| crystal | space group | system | theory | volume [Å³ per atom] | measured |
|---|---|---|---|---|---|
| rocksalt hafnium mononitride | Fm-3m, no. 225 | - | PBE | 11.8 | volume = 11.53 Å³/atom (diffraction) |
| wurtzite ZnO | P63mc | +1% uniaxial strain along [11-20] | PBEsol | 11.9 | unstrained ZnO (P63mc): volume = 11.80 Å³/atom (diffraction) |
| Ge7C | P-43m, no. 215 | - | MACE-MPA-0 (machine-learned potential) | 19.9 | - |
| Ba2SnTiO6 | Fm-3m, no. 225 | uniaxial strain ε = -2% along [110] | PET-MAD-S 1.6 (machine-learned potential) | 13.3 | - |